Crystal & Symmetry & Method & Result & expt. \\
\hline
Np$_2$H$_2$SeS & P$\bar{3}$m1 & DFT-r2SCAN & mean Bader atomic volume of neptunium 19.7 Å³; mean Bader atomic volume of hydrogen 7.0 Å³; mean Bader atomic volume of selenium 27.2 Å³; mean Bader atomic volume of sulfur 23.3 Å³ & - \\
GaNa$_3$K$_2$Br$_6$ & C2/m & r2SCAN+rVV10 & absolute value of eQV_zz/h at the gallium nucleus 1.98 MHz; Ga NQR frequency ν$_{NQR}$ (highest line) 0.988 MHz & - \\
TaRb$_2$SBr$_5$ & I4mm & DFT-HSE06 & calculated band gap 2.7 eV & - \\
tetragonal spinel Cr$_2$NiO$_4$ & - & r2SCAN+U & bulk modulus B$_0$ 192 GPa & bulk modulus = 183 GPa (powder, 300 K, synchrotron XRD in helium-loaded diamond-anvil cell) \\
Th3Au2Si4 & C2/m & DFT-r2SCAN & occupation n_6d per Th atom 3.0; occupied Th 6d band centre relative to E$_F$ -2.73 eV; occupation n_5f per Th atom 0.5; occupied Th 5f band centre relative to E$_F$ -2.19 eV; occupation n_5d per Au atom 9.4; occupied Au 5d band centre relative to E$_F$ -6.11 eV & - \\
CrInBa$_2$Te$_5$ & Cmc2$_1$ & r2SCAN+rVV10 & stiffness coefficient c$_{11}$ 68.5 GPa; stiffness coefficient c$_{12}$ 18.0 GPa; stiffness coefficient c$_{13}$ 25.3 GPa; stiffness coefficient c$_{22}$ 41.4 GPa; stiffness coefficient c$_{23}$ 25.1 GPa; stiffness coefficient c$_{33}$ 48.2 GPa & - \\
Nb$_2$CrSr$_3$O$_9$ & P$\bar{3}$m1 & r2SCAN+U & V/N 13 Å³ per atom & - \\
W$_2$Sc$_2$Si$_2$C & C2/m & DFT-r2SCAN & mean Bader atomic volume of scandium 11.1 Å³; mean Bader atomic volume of tungsten 17.9 Å³; mean Bader atomic volume of silicon 20.1 Å³; mean Bader atomic volume of carbon 14.0 Å³ & - \\
EuCsBrCl$_2$ & P4/mbm & r2SCAN+rVV10 shifted to the HSE06 gap & refractive index at 589 nm (E ⊥ c) 1.71; refractive index n in the crystallographic c direction at λ = 589 nm 1.74 & - \\
Mn$_5$NaSe$_8$ & Cm & DFT-r2SCAN & saturation magnetization 0.76 T; electron spin polarisation at ε$_F$ 100 % & - \\
Ba4AlNbO8 & P21/c & DFT-r2SCAN & hydrostatic bulk modulus 80.9 GPa & - \\
C$_2$H$_8$AuClN$_4$S$_2$ & C2/c & r2SCAN+rVV10 shifted to the HSE06 gap & direct absorption edge (α = 1 μm⁻¹) 3.95 eV; calculated blueshift of the absorption onset from the bandgap 0.00 eV; direct absorption edge (α = 10 μm⁻¹) 3.98 eV; α$_{dir}$(589 nm) 0.00 per μm; η$_{max}$ of an ideal 0.5 μm thick solar cell (direct transitions only) 0.0 % & - \\
Zn$_2$CaCs$_3$F$_9$ & P$\bar{3}$m1 & r2SCAN shifted to the HSE06 gap & direct absorption edge (α = 1 μm⁻¹) 7.86 eV; calculated blueshift of the absorption onset from the bandgap 0.42 eV; direct absorption edge (α = 10 μm⁻¹) 8.51 eV; α$_{dir}$(589 nm) 0.00 per μm; η$_{max}$ of an ideal 0.5 μm thick solar cell (direct transitions only) 0.0 % & - \\
CaGa2SnO6 & R3 & DFT-r2SCAN & K/μ 2.33; longitudinal acoustic velocity 6.65 km/s; shear wave velocity 3.48 km/s; Debye sound velocity v$_D$ 3.89 km/s; Debye temp. 518 K; minimum lattice thermal conductivity κ$_{min}$ 1.5 W m⁻¹ K⁻¹ & - \\
VPd11 & Cmmm & DFT-r2SCAN & formation energy per atom -0.1 eV/atom & - \\
InZn$_3$Pd$_4$ & R$\bar{3}$m & DFT-r2SCAN & In-site V$_{zz}$ -1.47 ×10²¹ V/m²; EFG asymmetry parameter η at the In site 0.00; absolute value of eQV_zz/h at the indium nucleus 27.5 MHz; In NQR frequency ν$_{NQR}$ (highest line) 4.58 MHz & - \\
CaRb$_2$H$_4$ & I4/mmm & DFT-r2SCAN & Rb-site V$_{zz}$ -1.21 ×10²¹ V/m²; EFG asymmetry parameter η at the Rb site 0.00; absolute value of eQV_zz/h at the rubidium nucleus 3.91 MHz; Rb NQR frequency ν$_{NQR}$ (highest line) 1.96 MHz; Ca-site V$_{zz}$ -0.127 ×10²¹ V/m²; EFG asymmetry parameter η at the Ca site 0.00 & - \\
CsRb3Cl4 & Pm-3m & r2SCAN+rVV10 & formation energy per atom -2.3 eV/atom & - \\
CuNb$_2$ & Fmmm & DFT-r2SCAN & stiffness coefficient c$_{11}$ 189 GPa; stiffness coefficient c$_{12}$ 120 GPa; stiffness coefficient c$_{13}$ 173 GPa; stiffness coefficient c$_{22}$ 194 GPa; stiffness coefficient c$_{23}$ 147 GPa; stiffness coefficient c$_{33}$ 232 GPa & - \\
C$_{10}$H$_{11}$N$_3$OS & P$\bar{1}$ & DFT-HSE06 & calculated band gap 3.7 eV & - \\
C$_4$H$_{14}$N$_2$O$_6$P$_2$Zn$_2$ & P2$_1$/c & r2SCAN+rVV10 & effective mass of conduction electrons along a direction inclined 2° to the reciprocal lattice vector a* 33 m₀; m$_e$* perpendicular to that axis 0.89 m₀ & - \\
Ir$_5$Fe$_2$V & Fmm2 & DFT-r2SCAN & log-log slope of magnetic moment versus volume 1.07; hydrostatic bulk modulus 286 GPa & - \\
Sn$_2$Sc$_6$Sb & P$\bar{6}$2m & DFT-r2SCAN & density of electronic states at ε$_F$ 0.78 per eV per atom & - \\
1T-CrSe$_2$ & - & r2SCAN+rVV10 & occupation n_3d per Cr atom 4.8; occupied Cr 3d band centre relative to E$_F$ -1.99 eV; occupation n_4p per Se atom 4.4; occupied Se 4p band centre relative to E$_F$ -2.67 eV & - \\